First-principles data

## Ni3Sn-type Ti3In
r2SCAN+SOC results
N(E) within ~0.2 eV of E_F: 0.874 states/eV per atom

## Zr6PtBiSb [P-6, no. 174]
rev-vdW-DF2 results
N(E) within ~0.4 eV of E_F: 0.777 states/eV per atom

## KH2I [Pmmn]
PBEsol0 results
computed band-gap energy: 6.02 eV

## molybdenum diphosphide (MoP2) [C2/m, no. 12], +3% biaxial strain in the (001) plane, other dimensions held
TASK results
N(E) within ~0.2 eV of E_F: 0.271 states/eV per atom

## SnSi2Ge3 [P3m1, no. 156]
r2SCAN results
frequency of the lowest Γ-point optical mode (negative values denote imaginary frequencies): 37.38 1/cm

## lead(IV) fluoride (PbF4) [I4/mmm, no. 139], +0.5% biaxial strain in the (001) plane
PET-OMat-S+D3(BJ) (machine-learned potential) results
strain-induced change in total energy: 0.492 meV/atom
average in-plane stress (tensile positive): 1.012 GPa

## MgTa2C [R-3m]
PBEsol results
Debye temperature from elastic constants: 321.4 K

## In2PBi [R3m, no. 160]
N12 results
volume: 31.4 Å^3/atom

## MgCdHg2Te4 [P-42m]
MACE-MPA-0 (machine-learned potential) results
ΔE_f: -0.43 eV per atom

## Mg5PdZn [P4/mmm]
SG4 results
ΔE_f: -0.19 eV per atom

## BaTeSe2 [P4mm]
PBEsol results
volume: 30.3 Å^3/atom

## Ba3Lu4O9 [R32, no. 155]
SCAN0 results
computed band-gap energy: 5.67 eV
measured: Ba3Lu4O9 (R3): band gap 5.64 eV (powder, diffuse reflectance)

## molybdenum triselenide (MoSe3) [Im-3, no. 204]
PBEsol results
computed band-gap energy: 0.00 eV

## Na2SrSe2 [P-3m1]
PBEsol results
average high-frequency dielectric constant: 4.540
n_avg (long-wavelength limit, mean over directions): 2.131
optical birefringence (extraordinary minus ordinary): -0.033

## InGa3P2Sb2 [P3m1, no. 156]
r2SCAN results
ΔE_f: -0.27 eV per atom

## Ba2MgAgAu4Zn4 [C2/m, no. 12]
r2SCAN+rVV10 results
N(E) within ~0.4 eV of E_F: 0.409 states/eV per atom